Simulation summary

Compound; Space group; Case; Method; Remark; Result; experiment
B2AlP2As; P3m1, No. 156; uniaxial [0001] strain of +2.4%, laterally clamped; PET-MAD-S 1.6 (machine-learned potential); -; lowest optical phonon at the zone centre (negative if imaginary) 113.8 cm⁻¹; -
1T-HfSe2; P-3m1; -1.5% biaxial strain in the (0001) plane; PBE+D3(BJ); -; volume 24 Å³ per atom; -
AlGa7Sb3As5; Cm, No. 8; -; PBE+D3(BJ); doubtful: it includes the strain energy of another functional's geometry; formation energy -0.2 eV per atom; -
LiI; P63mc, No. 186; -; GW (G0W0@PBE); -; calculated band gap 6.2 eV; LiI (P63mc): optical gap = 6.12 eV (film, exciton spectrum)
CdZnMo2O8; P2; +1.6% biaxial strain in the (100) plane; GGA-PBEsol; -; volume 12 Å³ per atom; -
In5P2As3; Imm2; -; GFN1-xTB (tight binding); without LO-TO splitting; highest zone-center phonon frequency 341 cm⁻¹; -
ZnHgSTe; R3m, No. 160; at 8 GPa; r²SCAN; -; lowest optical phonon at the zone centre (negative if imaginary) 20.88 cm⁻¹; -
PtMnGe; P63/mmc, No. 194; -; PET-OMat-S (machine-learned potential); -; bulk modulus 108 GPa; -
NbTaSc2Se6; R3, No. 146; at 1 GPa; GGA-PBE; -; volume 22 Å³ per atom; -
PbCdSe2; R-3m; -; HSE; -; calculated band gap 0.9 eV; -
MoSTe; Cm, No. 8; +3% axial strain in the [001] direction; PET-OMat-S+D3(BJ) (machine-learned potential); -; volume 21 Å³ per atom; -
InAuNiSn; P3m1; -; r²SCAN; doubtful: it includes the strain energy of another functional's geometry; formation energy -0.2 eV per atom; -
AlSc2LaN4; P2/m, No. 10; constrained to the YSc2AlN4 lattice; r²SCAN; -; bulk modulus 250 GPa; -
GeTe; -; nanosheet, +1% in-plane biaxial strain; r²SCAN; -; calculated smallest direct gap 1.089 eV; -
GePbO2; P4mm, No. 99; -; rev-vdW-DF2; -; mean electron effective mass 0.29 electron masses; -
Al2YLaO6; R32, No. 155; -; WC; -; mean electron effective mass 1.28 electron masses; -